Simulation summary

Task: estimate the r2SCAN result for the (001) monoclinic CsAlSe2 surface [C2/c, #15] (22.2-Å-thick slab).
Answer: IP 5.4 eV

Q: What does HSE06 give for bismuth replacing indium in orthorhombic InS (x_Bi = 25%) (remark: doubtful: it relaxed to a cell whose proportions differ from the given one's by over 8%)?
A: The computed largest gap near E_F is 1.455 eV and the computed E_LUMO − E_HOMO is 1.455 eV.
As measured, undoped InS (Pnnm) has a band gap of 1.9 eV (single crystal, 300 K, optical measurements).

Q: What does SCAN+rVV10 give for tetragonal HfTa4C5 [I4/m, #87]?
A: The N(E) within ~0.2 eV of E_F is 0.277 states/eV per atom.

Q: What does r2SCAN+SOC give for the (110) tetragonal Sc3Zr surface [P4/mmm, #123] (11.3-Å-thick slab) (remark: doubtful: it includes the strain energy of another functional's geometry)?
A: The surface energy γ is 1.3 J m-2.

Task: estimate the LDA result for neutral antisite indium on the scandium sublattice (site 2 of 2) in monoclinic Sc2In3GaN6 [Pm, #6] (24 atoms per supercell).
Answer: computed largest gap near E_F 0.295 eV and computed E_LUMO − E_HOMO 0.295 eV

Task: estimate the HSE06 result for the (001) surface of InAlSe2 [C2/c] (9.8 Å film).
Answer: CBM depth below vacuum 3.4 eV

Q: What does PBEsol give for chlorine replacing oxygen (next to 4 La) in cubic La2Ir2O7 [Fd-3m, #227] (sublattice concentration 1/28)?
A: The N(E) within ~0.4 eV of E_F is 0.405 states/eV per atom.

Task: estimate the LAK result for orthorhombic Ca2Pb4Se3S3 [Pmmm, #47].
Answer: heat of formation -1.2 eV atom⁻¹

Q: What does PBEsol give for the (100) orthorhombic Sb2OS2 surface [Cmc2_1, #36] (3.9-Å-thick slab)?
A: The surface energy γ is 0.2 J m-2.

Q: What does PBEsol give for the (001) bcc V surface (5.9-Å-thick slab)?
A: The mean nearest-neighbor separation is 2.488 angstrom, the slab thickness d between the centres of the outermost atoms is 4.178 angstrom and the smallest interatomic separation is 2.488 angstrom.

Q: What does r2SCAN give for neutral antisite scandium on the rhodium sublattice in cubic ScRhCu4 [F-43m, #216] (24 atoms per supercell)?
A: The N(E) within ~0.4 eV of E_F is 0.597 states/eV per atom.

Q: What does rMS-RPBEl give for iodine replacing tellurium (site 2 of 2) in a sheet of Mo5S7SeTe2 (x_I = 25%) (remark: doubtful)?
A: The WF is 4.1 eV.

Q: What does LDA give for a neutral magnesium-site vacancy in hexagonal Mg3Zr [P6_3/mmc, #194] (24 atoms per supercell)?
A: The N(E) within ~0.4 eV of E_F is 0.771 states/eV per atom.

Q: What does r2SCAN+SOC give for a neutral scandium-site vacancy in monoclinic Sc2Ta3C4 [C2/m, #12] (27-atom supercell, referenced to the pure elements)?
A: The formation energy is 5.0 eV.

Task: estimate the PET-OMat-S (machine-learned potential) result for a neutral Te vacancy (site 3 of 3) in Zn6S2SeTe3 [Cm] (36-atom cell, from the pure elements).
Answer: formation energy 2.4 eV

Q: What does HSE06 give for Ti substituting for Nb in NbRuCu [I4mm] (1 in 9)?
A: The N(E) within ~0.4 eV of E_F is 0.161 states/eV per atom.